First-principles data

SrMgAu5 (space group I-4m2) by DFT (PBEsol) → c33 178.2 GPa, c44 21.81 GPa, ν (Hill average) 0.378, longitudinal acoustic velocity (polycrystalline average) 3.218 km s⁻¹, v_t (polycrystal) 1.427 km s⁻¹, θ_D from elastic constants 177.8 K
BiGaO3 (space group Pmc21) by TASK → effective mass of electrons 0.48 m0
MgCu2SiTe4 (space group I-42m) by OFR2 (remark: doubtful) → effective mass of electrons 0.33 m0
Sr2MnO3 (space group Immm) by DFT (PBEsol) → K_0 101 GPa
Si2GeSn (space group Cm) by r2SCAN meta-GGA → heat of formation 0.4 eV/atom
Zr2BiSb (space group R3m) by DFT (PBEsol) (remark: without LO-TO splitting) → highest Γ-point phonon frequency 219 cm^-1
ZrAl2Ga (space group I4/mmm) by DFT (PBEsol) → θ_D from elastic constants 511.6 K
Hg4MgS4Te (space group Imm2) by DFT (PBEsol) → mean atomic volume 26 A^3/atom
Na2Ga2Se3Te (space group C2), lattice fixed to that of Ag2Ga2Se3Te by HSE06 hybrid DFT → theoretical smallest direct gap 2.988 eV
Zr4RhCu (space group Cmmm) by r2SCAN meta-GGA → D_calc 7.622 g/cm3, nearest-neighbor distance averaged over all atoms 2.848 angstrom, unit cell dimension a 4.633 angstrom, b 10.78 angstrom, c lattice constant 4.635 angstrom, mean Zr-site bond distance (CN = 14) 3.142 angstrom
Al3P2Sb (space group I-4m2) by WC → theoretical energy band gap 1.0 eV
ZnScZr2 (space group P4mm) by DFT (PBEsol) (remark: doubtful: two programs disagree under PBEsol) → ρ_0λ along c 42.84 10⁻¹⁶ Ω m²
Pd2InGaSn2 (space group P-4m2) by DFT (PBEsol) → mean atomic volume 21 A^3/atom
Ba2SrO3 (space group Immm), +3% strain applied along the [010] axis by SevenNet-0 (machine-learned potential) → mean atomic volume 21 A^3/atom
InBiO2 (space group C2/m) by HSE06 hybrid DFT → heat of formation -1.2 eV/atom
Ca2AlTaO6 (space group Fm-3m) by DFT (PBEsol) → heat of formation -3.1 eV/atom
K2CaCdSb2 (space group P-4m2) by DFT (PBEsol) → mean atomic volume 34 A^3/atom
CaScTaIr2 (space group I-4m2) by PET-MAD-S 1.6 (machine-learned potential) → c44 17.46 GPa, ν (Hill average) 0.376, longitudinal acoustic velocity (polycrystalline average) 3.925 km s⁻¹, v_t (polycrystal) 1.749 km s⁻¹, θ_D from elastic constants 213.1 K
rock-salt ScN, uniaxially strained by +4.5% along [111], zero transverse strain by DFT (PBEsol) → density of electronic states g(E) within roughly 0.2 eV on either side of the Fermi level 0.031 states/eV per atom, E_strain 29.47 meV atom⁻¹, uniaxial stress (tension positive) 18.75 GPa
TaSe2 (space group R-3m) by rVV10+SOC → theoretical energy band gap 0.0 eV; vs expt.: TaSe2 (phase not stated): band gap 0 eV (a metal, no gap)
Ta3NbN2 (space group P3m1) by HSE06 hybrid DFT → density of electronic states g(E) within roughly 0.2 eV on either side of the Fermi level 0.338 states/eV per atom
Pt4Si3Ge (space group Pm), -1% strain applied along the [001] axis by vdW-DF-cx → density of electronic states g(E) within roughly 0.2 eV on either side of the Fermi level 0.238 states/eV per atom
Zn2OS (space group I-42d), biaxially strained by -1.2% in the (100) plane by DFT-LDA → theoretical energy band gap 1.1 eV; vs expt.: ZnO0.5S0.5 (alloy): band gap 2.6 eV (film)
Mg2BN2Br (space group C2/c), external pressure of 2 GPa by r2SCAN meta-GGA → unit cell dimension a 9.108 angstrom, b 6.588 angstrom, c lattice constant 6.387 angstrom, D_calc 3.085 g/cm3, nearest-neighbor distance averaged over all atoms 1.798 angstrom, shortest B nearest-neighbour distance 1.332 angstrom; vs expt.: Mg2BN2Br (C2/c): a = 9.151, b = 6.621, c = 6.476 Å (powder diffraction, on the paper's own axes); Mg2BN2Br (monoclinic) at ambient pressure: density 3.004 g/cm³ (powder, X-ray density)
MoZrTa2Si2 (space group Fmm2) by PET-MAD-S 1.6 (machine-learned potential) (remark: without LO-TO splitting) → highest Γ-point phonon frequency 393 cm^-1
K3H3Br2ClI3 (space group P1) by DFT-LDA → heat of formation -1.2 eV/atom
Sn3Se4Te2 (space group P-3m1) by HSE06 hybrid DFT → theoretical energy band gap 0.0 eV
Ba4As5P7 (space group P1) by DFT (PBEsol) → v_t (polycrystal) 2.148 km s⁻¹, θ_D from elastic constants 241.2 K
In4AsP3 (space group Pm-3m), -2% strain applied along the [110] axis by PET-OMat-S (machine-learned potential) → wavenumber of the lowest-lying optical phonon at the Brillouin zone centre (negative if imaginary) 28.61 cm^-1
CrB-type CaSi (space group Cmcm), -3% uniaxial strain along [100] by DFT (PBEsol) → resistivity ρ at 300 K 27 μΩ·cm; vs expt.: unstrained CaSi (Cmcm): resistivity 282 μΩ cm (polycrystal, 273 K)
Zr3AgZn2 (space group P4/mmm) by WC (remark: doubtful: it includes the strain energy of another functional's geometry) → heat of formation -0.2 eV/atom
chalcopyrite AgGaTe2 by r2SCAN meta-GGA → mean atomic volume 31 A^3/atom; vs expt.: volume 29.51 Å³/atom (diffraction)